Computed values

compound  space group  case  experiment  method  remark  highest-frequency Γ mode without LO–TO splitting [cm⁻¹]
delafossite CuLaO2  R-3m, #166  -  highest zone-centre phonon 652 cm⁻¹ (3-layer polytype, powder, Raman)  PBEsol  without LO-TO splitting  647
TiZrPb2O6  Pmm2, #25  -  -  SevenNet-l3i5+D3(BJ) (machine-learned potential)  without LO-TO splitting  701
Al2GaB2N5  R3m, #160  -  -  SevenNet-l3i5 (machine-learned potential)  without LO-TO splitting  1104
GaIn6Sb7  R3m, #160  -  -  SevenNet-0 (machine-learned potential)  without LO-TO splitting  162
LuLiRb2Cl6  R-3m, #166  -  -  WC  without LO-TO splitting  362
TiSiO4  Cmmm, #65  +2% biaxial strain in the (001) plane, other dimensions held  -  rigid-ion Morse (force field)  without LO-TO splitting  905
Al2Cu2SSe3  C2, #5  -  -  PET-OMat-S (machine-learned potential)  without LO-TO splitting  394
ε-TiH2  I4/mmm, #139  -1.6% biaxial strain in the (001) plane  -  r²SCAN  without LO-TO splitting  1384
WZrTe8  P422, #89  -  -  PBEsol  without LO-TO splitting  208
TiHfO4  Pc, #7  -2.4% biaxial strain in the (001) plane  -  PET-OMat-S (machine-learned potential)  without LO-TO splitting  786
VSiC2  P3m1, #156  -  -  PET-OMat-S (machine-learned potential)  without LO-TO splitting  826
Si3Sn  P-4m2, #115  -0.8% biaxial strain in the (001) plane  -  GFN1-xTB (tight binding)  without LO-TO splitting  461
ZrHfO4  Cmmm, #65  -3% biaxial strain in the (001) plane  -  PBEsol  without LO-TO splitting  838
Ga2PAs  P3m1, #156  -  -  PBE+D3(BJ)  without LO-TO splitting  359
AuInP2  P-4m2, #115  -  -  PBE  without LO-TO splitting  332
SrPbO3  I4/mcm  -  -  MACE-MPA-0 (machine-learned potential)  without LO-TO splitting  640
LaKO2  R-3m, #166  +1.2% biaxial strain in the (10-10) plane  -  PET-OMat-S+D3(BJ) (machine-learned potential)  without LO-TO splitting  409
Al2SbAs  P-4m2  -  -  SevenNet-l3i5 (machine-learned potential)  without LO-TO splitting  330
BiSb3SeTe5  Imm2, #44  -  -  PET-OMAD-S (machine-learned potential)  without LO-TO splitting  147
Al5Nb  P6322, #182  -  -  r²SCAN  without LO-TO splitting  378
TaSe2  P63/mmc  -0.75% biaxial strain in the (0001) plane  -  PBE+D3(BJ)  without LO-TO splitting  268
akimotoite (MgSiO3)  R-3, #148  -  highest zone-centre phonon 802 cm⁻¹ (powder, 293 K, Raman spectroscopy)  PW91  without LO-TO splitting  766
AlSc3N4  Cmmm, #65  -  -  PET-MAD-S 1.6+D3(BJ) (machine-learned potential)  without LO-TO splitting  721
NiCoAs2  P-3m1, #164  -2.4% uniaxial strain along [11-20]  -  vdW-DF2  without LO-TO splitting  202
ZnSiN2  R3m  -  -  r²SCAN  without LO-TO splitting  1025
AgK5S3  P-62m, #189  +1.5% biaxial strain in the (0001) plane  -  PBEsol  without LO-TO splitting  249
ZnCd2SSe2  I-4m2, #119  -  -  MACE-MPA-0 (machine-learned potential)  without LO-TO splitting  253
Nb2KRbO6  P4/mmm, #123  -  -  PBEsol  without LO-TO splitting  823
Ba2LaCo3O7  Pmmm  -  -  PET-OMat-S (machine-learned potential)  without LO-TO splitting  588
AlIn2AsSb2  P3m1, #156  -  -  PET-OMat-S (machine-learned potential)  without LO-TO splitting  300
NbVC2  P-6m2, #187  -  -  PBE  without LO-TO splitting  640
HfI4  P2/c, #13  -  -  PBE+D3(BJ)  without LO-TO splitting  187